Computed values

crystal & space group & system & theory & calculated energy band gap [eV] & measured \\
\hline
Cd3 Mg1 Se4 & C2/m & +2% uniaxial strain along [100] & HSE & 0.65 & - \\
Ta2W5 & C2/m & +3% biaxial strain in the (001) plane & vdW-DF3-opt2 & 0.00 & - \\
C5H8Te3 & C2/c & at 4 GPa & rVV10 & 0.44 & - \\
Cd2 Pb4 Se1 Te5 & C2/m & -1% biaxial strain in the (001) plane & HSE & 0.35 & - \\
Ga2 In4 S1 Se5 & P3m1 & - & HSE06+D3 & 1.34 & - \\
C1 F1 Sr1 & C2/m & -1.5% biaxial strain in the (001) plane & GGA-PBEsol & 3.49 & - \\
Hf3 In2 & R-3m & at 0.5 GPa & GGA-PBEsol & 0.00 & - \\
As3 Hf1 La1 Sn1 & P2_1/m & - & r²SCAN & 0.00 & - \\
Pb4 S1 Se3 & R-3m & on the lattice of Ba4SSe3 & HSE & 1.38 & - \\
Cr1 Fe1 Ir2 & Pmmm & +2% biaxial strain in the (001) plane & HSE & 0.00 & - \\
Pb4 S1 Se2 Te1 & F222 & +1.5% biaxial strain in the (110) plane & HSE & 0.44 & - \\
CoPt2Ni8 & C2/m & +1% biaxial strain in the (010) plane & HSE & 0.00 & - \\
cadmium germanium diphosphide (CdGeP2) & P-4m2 & on the lattice of CdSnP2 & r²SCAN & 0.00 & unstrained CdGeP2 (chalcopyrite, I-42d): band gap = 1.72 eV \\
Ir1 O1 Sr6 & P-31m & +0.8% uniaxial strain along [0001] & HISS & 0.00 & - \\
zinc(II) sulfide (ZnS) & P3m1 & -2.4% biaxial strain in the (11-20) plane & HSE & 3.43 & unstrained ZnS (phase not stated): band gap = 3.68 eV (bulk, approximate value) \\
bismuth trisulfide (Bi2S3) & P31c & +1.6% biaxial strain in the (0001) plane, other dimensions held & MN12-SX & 1.79 & unstrained Bi2S3 (orthorhombic, Pnma): band gap = 1.3 eV \\